CuGeO3 (copper germanate) [C2/m, #12] was studied in r2SCAN+U+rVV10, where its cell volume per atom equals 12.3 A^3/atom. When CuGeO3 (Pmma) is measured, the volume is 11.98 Å³/atom (diffraction).
Within r²SCAN, Th3CN2 [P-3m1, #164] is found to have a ΔHf of -1.31 eV per atom.
Within r²SCAN, BaTb2O4 [C2/m, #12] (treated as non-magnetic) is found to have a calculated density of 7.70 g/cm3.
Within r²SCAN, Bi4ZnO9 [P2/c, #13] is found to have a calculated density of 8.60 g/cm3, a decomposition energy (negative if stable) of 64 meV/atom and a cohesion energy of 3.67 eV per atom.
Within r²SCAN, NaMnSi2O6 [C2/c, #15] is found to have an incompressibility of 130 GPa.
Within r²SCAN, NiIr2ZnGaGe2 [P4/nmm, #129] is found to have a magnetic moment per atom of 0.00 μ_B/atom.
Li6AcSb3 [R-3m, #166] was studied in r²SCAN, where its incompressibility equals 38 GPa.
Within HSEsol, Al2SbAs [I-42d, #122] is found to have a ΔHf of -0.42 eV per atom.